First-principles data

DFT (r2SCAN) gives hexagonal InHf₃N₂ (space group P6̄m2, hexagonal) a magnetization M of 0.00 μB per atom.

DFT (r2SCAN) gives the (401) surface of IrSi (space group P213) an E_vac − EF of 4.91 eV. As measured, IrSi (Pnma) has a work function of 5.08 eV (photoemission in UHV).

DFT (PBEsol) predicts that tetragonal Ti₂CrB₂ (space group P4/mbm, tetragonal) has a formation energy of -0.70 eV per atom.

r2SCAN+rVV10 gives tetragonal ZrGeTe (space group P4/nmm, tetragonal) a G of 42 GPa and an elastic modulus (E) of 99 GPa.